{"formula": "trigonal SrBaK4O4", "sg": "P-3m1", "xc": "HSE06", "computed lowest direct bandgap [eV]": 3.57, "bandgap calculated with spin–orbit coupling (SOC) [eV]": 3.26}
{"formula": "CaMn(BO3)2", "sg": "R-3", "xc": "HSE06", "computed lowest direct bandgap [eV]": 3.97}
{"formula": "Ba8Si2Te7", "sg": "P2/c", "xc": "HSE06", "computed lowest direct bandgap [eV]": 1.47, "bandgap calculated with spin–orbit coupling (SOC) [eV]": 1.46}
{"formula": "hexagonal AlB3C3", "sg": "P6322", "xc": "HSE06", "computed lowest direct bandgap [eV]": 1.30}
{"formula": "orthorhombic GaCoMgO4", "sg": "Imma", "xc": "HSE06", "computed lowest direct bandgap [eV]": 3.44}
{"formula": "trigonal Ga2SiS2", "sg": "P-3m1", "xc": "HSE06", "computed lowest direct bandgap [eV]": 1.52, "bandgap calculated with spin–orbit coupling (SOC) [eV]": 1.40}
{"formula": "orthorhombic Sn2CaTe3", "sg": "Immm", "xc": "HSE06", "computed lowest direct bandgap [eV]": 1.02, "bandgap calculated with spin–orbit coupling (SOC) [eV]": 0.80}
{"formula": "tetragonal CdS", "sg": "P42/mnm", "xc": "HSE06", "computed lowest direct bandgap [eV]": 2.33, "lab value": "CdS (P63mc): band gap 2.4 eV (bulk)"}
{"formula": "tetragonal SiO2", "sg": "I-42d", "xc": "HSE06", "computed lowest direct bandgap [eV]": 7.71, "lab value": "SiO2 (P42/mnm): optical gap 8.75 eV (single crystal, 290 K, optical absorption threshold)"}
{"formula": "tetragonal Cd2SiTe4", "sg": "I-4", "xc": "HSE06", "computed lowest direct bandgap [eV]": 1.85}
{"formula": "monoclinic CdRb2O2", "sg": "P21/c", "xc": "HSE06", "computed lowest direct bandgap [eV]": 1.69}
{"formula": "wurtzite CuI", "sg": "P63mc", "xc": "HSE06", "computed lowest direct bandgap [eV]": 2.75, "bandgap calculated with spin–orbit coupling (SOC) [eV]": 2.52, "lab value": "CuI (F-43m): band gap 3.0 eV (approximate); CuI (γ, zincblende, F-43m): band gap 3.12 eV (direct)"}